DFT results

We ran LDA on Br4K2Te in I4/mmm and found that its static k value is 7.5. We ran M06-SX on LaScSb in I4/mmm and found that its computed band gap is 0.00 eV. When GeIr2Sb in Pmc21 is calculated with HISS+SOC, the electronic density of states near the Fermi level (within about 0.2 eV) is 0.119 states/eV per atom. When AsCdNTh in R-3m (uniaxially strained by +0.75% along [11-20]) is calculated with PBEsol, the elastic strain energy is 0.444 meV/atom and the uniaxial stress (+ tensile, − compressive) is 0.940 GPa. We ran PBEsol on C6Ta2TiV3 in P4mm (remark: without LO-TO splitting) and found that its highest phonon wavenumber at q = 0 (without LO–TO splitting) is 735 1/cm. We ran PBEsol on Ba2H2Se in P-3m1 (at a pressure of 8 GPa) and found that its computed band gap is 1.61 eV. When Mn3Nb2Sn in R-3m is calculated with HSE06 (remark: doubtful; without LO-TO splitting), the highest phonon wavenumber at q = 0 (without LO–TO splitting) is 371 1/cm. When MgRhScSn in F-43m is calculated with PET-OMAD-S (machine-learned potential), the volume per atom is 18.0 Å³/atom. We ran r2SCAN on Ag2Br3INa2 in P4/mmm and found that its volume per atom is 26.6 Å³/atom. When Au2BrCs3 in Immm (at a pressure of 1 GPa) is calculated with PET-OMat-S (machine-learned potential), the lowest zone-centre optic mode frequency (negative when imaginary) is 21.72 1/cm. We ran PET-OMat-S (machine-learned potential) on ordered Mo0.25W0.75 in Immm (-2% (010) biaxial strain) and found that its elastic strain energy is 21.35 meV/atom and its average in-plane normal stress (+ tensile, − compressive) is -10.98 GPa. When Sc3Ru2Si in P4/mmm is calculated with PBEsol, the E_form is -0.65 eV/atom. When HfAg5 in P4/mmm is calculated with r2SCAN, the a-axis length is 2.960 Å, the cell length c is 12.30 Å, the ρ_calc is 11.06 g cm⁻³ and the mean nearest-neighbour distance is 2.905 Å. We ran PET-OMAD-S (machine-learned potential) on Ge4LuNb in Amm2 and found that its lowest zone-centre optic mode frequency (negative when imaginary) is 86.33 1/cm. We ran PBEsol on Lu2O7Si2 in C2/m and found that its computed band gap is 4.61 eV. Experiment gives Lu2O7Si2 (C2/m) an optical gap of 7.15 eV (10 K, exciton peak in synchrotron VUV luminescence excitation). We ran r2SCAN on Ca3MgCu2 in P4/mmm (-1% biaxial strain in the (100) plane) and found that its volume per atom is 24.8 Å³/atom.